Compound; Symmetry; System; Functional; Remark; Electron work function [eV]; expt.
hexagonal TlGaSeTe; P6₃mc, #186; sheet, 2L; r2SCAN+rVV10; -; 5.01; -
trigonal PtNi₂Si₆; P-3m1, #164; (11-20) surface plane, 7.9 Å slab; GGA-PBEsol; -; 4.67; -
tetragonal BaFe₂S₄; I4/m, #87; (100) surface plane, 7.3 Å slab; GGA-PBE; doubtful; 4.50; -
alpha-rhombohedral B; -; (0001) surface plane, 8.3 Å slab; GGA-PBEsol; -; 4.91; B (phase not stated): work function = 4.5 eV (photoelectric)
fcc Rh; -; (111) surface plane, 6.6 Å slab; GGA-PBEsol; -; 5.19; work function = 5.4 eV (fcc, (111) face)
TaGeSi; P3212; (0001) surface, 6.6 Å film; GGA-PBEsol; -; 4.30; -
tetragonal LiCoAs; P4/nmm, #129; (001) surface plane, 18.2 Å slab; DFT-LDA; -; 2.97; -
trigonal HfSeTe; P3m1, #156; sheet, 2L; PBE+D3(BJ); doubtful; 4.75; -
TaWGe₂Si₂; -; (100) film, thickness ≈ 8 Å, indices referred to the ordered cell, Pt substituted for the outermost Ge; PW91; -; 4.84; -
tetragonal PtPdSi; I-4m2, #119; (100) surface plane, 12.1 Å slab; vdW-DF-cx; -; 5.02; -
orthorhombic TaNi₃; Pmmn, #59; (100) surface plane, 10.6 Å slab; GGA-PBE; -; 4.81; -
orthorhombic ordered LuAlGe₀.₅Si₀.₅; Imm2, #44; (100) surface plane, 5.9 Å slab; GGA-PBEsol; doubtful: the cell's symmetry or starting geometry may have kept it from a lower structure; 4.03; -
AuIn2; Fm-3m; (110) surface, 4.6 Å film; GGA-PBE; -; 4.07; -
ordered W₀.₅Mo₀.₅; -; (001) film, roughly 9 Å in thickness, corresponding to a {110} face of the cubic parent; DFT-LDA; -; 5.18; -
tetragonal IrPd₂NiGe₂; P-4m2, #115; (001) surface plane, 6.4 Å slab; optB88-vdW; -; 4.82; -
monoclinic HfTa₂Nb₂C₅; Cm, #8; (010) surface plane, 6.7 Å slab; GGA-PBEsol; -; 3.39; -
orthorhombic MnFeSeTe; Pmm2, #25; sheet, 3L; PBE+D3(BJ); doubtful; 4.25; -
GeBiSbSe₄; -; Sn dopant on a Sb site in a sheet, 1/4 substitution; GGA-PBEsol; doubtful; 5.47; -
monoclinic MoAg; P2₁/m, #11; (010) surface plane, 12.3 Å slab; GGA-PBEsol; -; 4.58; -
tetragonal Li₃Ag₂; P4/mmm, #123; (110) surface plane, 4.5 Å slab; GGA-PBEsol; -; 3.30; -
rhombohedral AuAg₆; R-3, #148; (11-20) surface plane, 11.4 Å slab; GGA-PBE; -; 4.21; -
RuNiSi2; Pmn21; (010) surface, 16.4 Å film; GGA-PBE; -; 4.63; -
orthorhombic ordered TiNiGe₀.₅Si₀.₅; Pmn2₁, #31; (100) surface plane, 7.3 Å slab; optB88-vdW; -; 4.33; -
TaC; -; (001) film, about 11 Å thick, with Nb for the outermost Ta; GGA-PBE; -; 3.58; -